First-principles data

| crystal | symmetry | case | experiment | method | remark | result |
|---|---|---|---|---|---|---|
| Cu2PdH2 | I4/mmm, tetragonal | - | - | vdW-DF-C09 | - | density of states within about 0.2 eV of the Fermi energy 0.222 states/eV per atom |
| ordered Hf0.5Ti0.5 | R-3m, rhombohedral | - | - | PBE | - | density of states within about 0.2 eV of the Fermi energy 1.681 states/eV per atom; average Fermi velocity 3.609 10⁵ m/s; structural energy difference relative to the C2 form 96.75 meV/atom |
| Ni2Ag3Al3 | P4mm, tetragonal | cell parameters taken from Ni2Cu3Al3 | - | r2SCAN | - | density of states within about 0.2 eV of the Fermi energy 0.286 states/eV per atom |
| SrRu2SnO6 | Fm-3m, cubic | - | - | TPSS | - | density of states within about 0.2 eV of the Fermi energy 0.360 states/eV per atom; spin polarisation near the Fermi level -8.82 %; highest spin moment of any atom 1.226 μ_B |
| ordered InP0.5Sb0.5 | R3m, rhombohedral | - | - | SCAN | - | density of states within about 0.2 eV of the Fermi energy 0.034 states/eV per atom |
| InGaNSb | Pmm2, orthorhombic | - | - | r2SCAN | - | density of states within about 0.2 eV of the Fermi energy 0.275 states/eV per atom; average Fermi velocity 7.757 10⁵ m/s |
| CuMnSb | F-43m, cubic | - | ordered moment 3.8 μB (single crystal, for Mn, single-crystal neutron diffraction at low temperature) | PBE | not the ground state | density of states within about 0.2 eV of the Fermi energy 0.486 states/eV per atom; average Fermi velocity 5.546 10⁵ m/s; spin polarisation near the Fermi level -28.22 %; highest spin moment of any atom 3.959 μ_B |
| ordered Ta0.2Nb0.8N | Amm2, orthorhombic | (010) plane strained biaxially by +2.4% | - | WC | - | density of states within about 0.2 eV of the Fermi energy 0.083 states/eV per atom |
| WCoPtNi | Pmmm, orthorhombic | biaxially strained by +1.6% in the (001) plane, cell otherwise fixed | - | PBEsol | - | density of states within about 0.2 eV of the Fermi energy 1.376 states/eV per atom; average Fermi velocity 2.149 10⁵ m/s; energy relative to the unstrained structure 12.54 meV/atom; average in-plane stress (σxx + σyy)/2 (tensile > 0) 9.591 GPa |
| SrMgCuBi2 | P3m1, trigonal | - | - | RPBE | - | density of states within about 0.2 eV of the Fermi energy 0.485 states/eV per atom |
| Cr3Mn3Pt2 | P-6m2 | - | - | r2SCAN | - | density of states within about 0.2 eV of the Fermi energy 0.983 states/eV per atom |
| orthorhombic NiGe | - | - | - | r2SCAN | - | density of states within about 0.2 eV of the Fermi energy 0.285 states/eV per atom |
| Zr6FeTe2 | P-62m, hexagonal | - | - | PBEsol | - | density of states within about 0.2 eV of the Fermi energy 0.855 states/eV per atom |
| Sr2TiNbO6 | P4/mmm, tetragonal | - | - | r2SCAN | - | density of states within about 0.2 eV of the Fermi energy 0.218 states/eV per atom |
| B2 RhAl | - | - | - | vdW-DF-C09 | doubtful | density of states within about 0.2 eV of the Fermi energy 0.271 states/eV per atom; average Fermi velocity 4.973 10⁵ m/s |
| Sr2HfRuO6 | P4/mmm, tetragonal | - | - | LDA | - | density of states within about 0.2 eV of the Fermi energy 0.421 states/eV per atom; highest spin moment of any atom 0.000 μ_B |
| ZrWC2 | P-6m2, hexagonal | biaxially strained by +2.4% in the (0001) plane, cell otherwise fixed | - | r2SCAN | - | density of states within about 0.2 eV of the Fermi energy 0.600 states/eV per atom; average Fermi velocity 2.917 10⁵ m/s; energy relative to the unstrained structure 25.41 meV/atom; average in-plane stress (σxx + σyy)/2 (tensile > 0) 13.91 GPa |
| Nd2CuO4 | I4/mmm | - | ordered moment 1.3 μB (for Nd, 0.4 K, neutron diffraction) | PBEsol | - | density of states within about 0.2 eV of the Fermi energy 1.686 states/eV per atom; spin polarisation near the Fermi level 95.46 %; highest spin moment of any atom 2.750 μ_B |
| Nb2AlC MAX phase | P63/mmc | - | - | AM05 | - | density of states within about 0.2 eV of the Fermi energy 0.391 states/eV per atom |
| NbMoSe2Te2 | P2/m | - | - | PBE | - | density of states within about 0.2 eV of the Fermi energy 0.475 states/eV per atom |
| ZrSiC2 | P-6m2, hexagonal | - | - | r2SCAN | - | density of states within about 0.2 eV of the Fermi energy 0.303 states/eV per atom; average Fermi velocity 3.203 10⁵ m/s |
| EuAl2Si2 | P-3m1, trigonal | uniaxial strain ∥ [0001]: +1% | - | PBE | doubtful | density of states within about 0.2 eV of the Fermi energy 0.619 states/eV per atom; spin polarisation near the Fermi level 77.11 % |
| TaAsCl | - | atomically thin sheet, +3.2% uniaxial strain along the shortest lattice vector | - | AM05 | doubtful: the cells may differ in a second way, such as a distortion that only some of them made, so their differences needn't come from the stated change | density of states within about 0.2 eV of the Fermi energy 0.395 states/eV per atom |
| ZrP2 | P6/mmm, hexagonal | - | - | PBE | - | density of states within about 0.2 eV of the Fermi energy 0.636 states/eV per atom; Drude ħω_p (rms average over x, y and z) 7.919 eV; ωp (basal plane) 8.575 eV; c-axis unscreened plasma energy 6.409 eV; direction-averaged ρλ 6.873 10⁻¹⁶ Ω m²; bulk resistivity × MFP, basal plane 5.995 10⁻¹⁶ Ω m² |